Simulation summary

r2SCAN gives Ca2YN2 [R-3m] a bulk modulus B of 57 GPa.

r2SCAN gives CrB-type ScSi [Cmcm] (spin-orbit: if heavy) a ρph(300 K) along the best-conducting direction (r2SCAN, SOC-corrected where applicable) of 8.71 μΩ·cm, a r2SCAN electrical resistivity anisotropy ratio (max/min, including any SOC correction) of 5.42, a phonon contribution to the resistivity at 77 K from Ziman's formula with the r2SCAN functional and any spin-orbit coupling (SOC) correction of 1.43 μΩ·cm, a (1/ρ)(dρ/dT) of the phonon-limited resistivity at 300 K in r2SCAN with any SOC correction of 0.411 % per K, a τ_Drude (300 K, r2SCAN, SOC-corrected where applicable) of 17.2 fs and a r2SCAN plasma frequency of 4.01 eV.

r2SCAN, from the optical spectrum predicts that Sr6V5MoO18 [P-3m1] (wavelength: 633, thickness: 10) has a Drude plasma energy ħω_p of 1.84 eV.

r2SCAN predicts that the (20-21) surface of LaIr3SiB [P-6m2] has a surface formation energy of 1.65 J m-2.

r2SCAN, for the best-conducting or the mean polarisation gives B2 HfPt a lowest plasmon excitation energy (polarization-averaged or polarized along the best-conducting direction) of 2.82 eV.

r2SCAN gives a (041)-oriented surface of Y3NiRh2 [Cmcm] (without spin polarization) a surface formation energy of 1.18 J m-2.

r2SCAN predicts that the (211) surface of BaNi2P4 [Immm] (no spin) has a work function of 3.88 eV.

HSE06 gives LiTiPdIn [F-43m] a computed minimum vertical gap between the valence and conduction bands of 1.38 eV.

r2SCAN gives Rb3Y2ScSe6 [C2/m] a ΔHf of -1.97 eV per atom.

r2SCAN, with independent particles gives PbLaBi3Nb2O11Te [C2/m] a 248 nm k value of the film of 1.45 and an optical constant n of the film at a wavelength of 248 nm of 2.57.

r2SCAN predicts that Cu3RuO6 [R-3] (remark: only rough, in a semimetal) has a median-to-maximum ratio of the plasma frequencies along the three principal axes of 0.54.

r2SCAN gives argutite (GeO2) a bulk modulus B of 252 GPa. Experimentally, it has a bulk modulus of 259 GPa (single crystal, ultrasonics).